Calculated properties

## monoclinic Ta5NbV2C8 (space group P2/m, No. 10)
r2SCAN results
electronic DOS in a window of about ±0.4 eV centered on the Fermi energy: 0.371 states/eV per atom

## MoSe2, sheet, -0.5% uniaxial strain along a shortest lattice vector
PBE results
remark: without LO-TO splitting
top zone-centre optical mode: 345 1/cm

## tetragonal La3TiAl2O9 (space group P4/mmm, No. 123)
PBEsol results
electronic DOS in a window of about ±0.4 eV centered on the Fermi energy: 0.191 states/eV per atom
near-EF spin polarization: 25.76 %

## trigonal HgSnSe3 (space group P3m1, No. 156), ε_[11-20] = +1.2%, uniaxial
r2SCAN+D3(BJ) results
electronic DOS in a window of about ±0.2 eV centered on the Fermi energy: 0.454 states/eV per atom

## rhombohedral MgTi4O8 (space group R-3m, No. 166), -0.8% equibiaxial strain in (0001)
r2SCAN results
volume per atom: 11.1 A^3/atom

## A-type Gd2O3
MACE-MPA-0 (machine-learned potential) results
volume per atom: 14.4 A^3/atom
experiment: Gd2O3 (Ia-3): volume = 15.70 Å³/atom (diffraction)

## monoclinic NaOH (space group P2_1/m, No. 11), ε_[100] = -3%, uniaxial
PBE results
cell parameter a: 3.333 Å
lattice constant b: 3.445 Å
density: 1.998 g cm⁻³
mean nearest-neighbour distance: 1.429 Å
distance from sodium to the closest atom in its first coordination shell: 2.342 Å
d_max from Na to its first coordination shell: 2.422 Å
experiment: unstrained NaOH (Cmcm): density = 2.03 g/cm³

## half-Heusler MgNiBi, at 2 gigapascals
r2SCAN results
remark: without LO-TO splitting
top zone-centre optical mode: 238 1/cm

## antifluorite Mg2Sn (space group Fm-3m, No. 225)
r2SCAN results
volume per atom: 25.6 A^3/atom
experiment: volume = 25.73 Å³/atom (diffraction)

## trigonal YSc3Al2N6 (space group P-3m1, No. 164)
PET-OMAD-S (machine-learned potential) results
total energy with respect to the P3m1 configuration with 17% unlike-atom pairs: 4.414 meV atom⁻¹

## monoclinic PtCo7Ge7Si (space group Cm, No. 8), -3% equibiaxial strain in (010)
RPBE results
remark: doubtful
electronic DOS in a window of about ±0.4 eV centered on the Fermi energy: 0.619 states/eV per atom

## orthorhombic SnGe3O8 (space group Cmmm, No. 65), -4.5% strain along the [001] axis, no transverse cell relaxation
PBE0@PBE results
computed minimum direct band gap: 4.114 eV